DFT results

[r²SCAN-L] Sc2HfPt9 (P4/mmm), neutral Pt vacancy (site 4 of 4), 24-atom cell: density of states within about 0.4 eV of the Fermi level = 0.515 states/eV per atom
[DFT (PBEsol)] SnIn3 (#221) (remark: doubtful): density of states within about 0.4 eV of the Fermi level = 0.530 states/eV per atom
[r2SCAN meta-GGA] Ga7InAsSb7 (#160): theoretical gap between filled and empty levels = 0.000 eV
[HSE06 hybrid DFT] V3PO7 (#160), (11-20)-oriented surface, 4.0 Å thick film: net magnetic moment = 0.55 μB per atom
[SCAN+rVV10] MnGa2O4 (I-4): largest spin moment on one atom = 4.481 μB [expt.: MnGa2O4 (spinel, Fd-3m): ordered moment 3.6 μB (for Mn, Mn2+ on tetrahedral A sites, neutron diffraction)]
[DFT (PBEsol)] ZnFe8 (#139), neutral vacant iron site (14-fold site), in the zinc-rich limit, using a cell of 27 atoms: formation energy = 1.71 eV
[HLE17] cesium silver indium chloride (#139), tellurium-for-chlorine substitution, 1 of 18 replaced (remark: doubtful): theoretical widest gap near the Fermi level = 1.050 eV
[HSE06 hybrid DFT] Ni2CaSiAs (#107): density of states within about 0.2 eV of the Fermi level = 0.431 states/eV per atom
[r2SCAN meta-GGA] MgCuAs (P3m1): density of states within about 0.2 eV of the Fermi level = 0.112 states/eV per atom
[PET-OMat-S (machine-learned potential)] ordered YSi1.5Ge1.5 (#12): formation energy = -0.39 eV per atom
[HSE06 hybrid DFT] polar orthorhombic hafnia (#29), (110)-oriented surface, 3.6 Å thick film: theoretical band gap = 5.63 eV [expt.: bulk HfO2 (amorphous): band gap 5.7 eV (electron energy loss spectroscopy)]
[r2SCAN meta-GGA] In3Ga3Al2P8 (P222): lattice constant a = 5.620 Å, lattice constant b = 5.637 Å, lattice constant c = 11.24 Å
[GW (G0W0@r²SCAN)] barium nickelate (#186), lead-for-nickel substitution, 1 of 6 replaced: theoretical widest gap near the Fermi level = 3.006 eV, theoretical gap between filled and empty levels = 3.006 eV
[r²SCAN+rVV10] AlNiCoRh (#119): density of states within about 0.4 eV of the Fermi level = 0.733 states/eV per atom, spin polarisation near the Fermi level = -58.03 %, largest spin moment on one atom = 1.838 μB
[r²SCAN0] epsilon-indium monoselenide (#187), yttrium-for-indium substitution (site 1 of 2), 25% Y doping (remark: doubtful: the cells may differ in a second way, such as a distortion that only some of them made, so their differences needn't come from the stated change): theoretical widest gap near the Fermi level = 2.016 eV, theoretical gap between filled and empty levels = 2.016 eV [expt.: undoped InSe (P-6m2): band gap 1.31 eV (4 K, near-band-edge photoluminescence peak)]
[r2SCAN meta-GGA] AlAgPtRu (#216), neutral vacant platinum site, 32-atom simulation cell, with respect to the elemental phases: formation energy = 1.23 eV
[r2SCAN meta-GGA] CuNiSc (#107): lattice constant a = 3.200 Å, lattice constant c = 8.351 Å, density = 6.492 g/cm³, mean distance to the nearest neighbour = 2.608 Å, shortest distance between two atoms = 2.585 Å
[r2SCAN meta-GGA] Ba5Ca (Amm2), (110) surface, 9.1 Å film: theoretical band gap = 0.00 eV
[r²SCAN+D3(BJ)-ATM] Ir12Hf3Sc (#123), neutral vacant iridium site (site 1 of 5), 32-site supercell: density of states within about 0.4 eV of the Fermi level = 0.774 states/eV per atom
[DFT (PBEsol)] ordered Zr0.5Ti0.5C (#166), (11-20)-oriented surface, 9.5 Å thick film: work function = 3.50 eV
[HSE12] V4AgGaC2 (P-6m2), (11-20) surface, 5.8 Å film (remark: doubtful): electron affinity = 3.60 eV
[DFT (PBEsol)] UPS (#129), (100)-oriented surface, 14.8 Å thick film: surface energy = 1.45 J/m²
[mBEEF] Pt2NiSi4 (R-3m), (11-20) surface, 9.4 Å film: work function = 5.17 eV
[r2SCAN meta-GGA] ordered Ba0.25Sr0.75S (#123), (110)-oriented surface, 12.2 Å thick film: ionization potential = 4.51 eV
[DFT (PBEsol)] Mn6MoTi5, thin film exposing the (001) face, around 12 Å thick, {110} surface in the parent cubic setting: density of states within about 0.2 eV of the Fermi level = 1.059 states/eV per atom, spin polarisation near the Fermi level = -20.90 %, largest spin moment on one atom = 1.669 μB
[r2SCAN meta-GGA] Al6Cu5Ni (#65), (010)-oriented surface, 6.2 Å thick film: mean distance to the nearest neighbour = 2.539 Å, distance between the film's outermost nuclei = 4.260 Å, shortest distance between two atoms = 2.526 Å
[DFT (PBEsol)] alpha″-Fe8N: density of states within about 0.2 eV of the Fermi level = 0.801 states/eV per atom, spin polarisation near the Fermi level = -13.62 %, largest spin moment on one atom = 2.784 μB [expt.: ordered moment 2.8 μB (α'', powder, for Fe, 298 K, average over Fe sites, approximate, neutron diffraction)]
[HSE06 hybrid DFT] Zn2IrSr (#160), yttrium-for-strontium substitution, 1 of 8 replaced: density of states within about 0.4 eV of the Fermi level = 0.376 states/eV per atom
[r2SCAN meta-GGA] AuNb5 (#2): theoretical band gap = 0.00 eV
[r²SCAN+rVV10] Pt3NiCuAl7 (Amm2): density of states within about 0.4 eV of the Fermi level = 0.349 states/eV per atom
[PET-OMat-S (machine-learned potential)] Cu8Ni4InSn3 (I4mm): bulk modulus = 127 GPa
[DFT-LDA] AlPt2TiSr (#119), germanium-for-aluminum substitution, 1 of 5 replaced (remark: doubtful: it includes the strain energy of another functional's geometry): substitution energy = 0.30 eV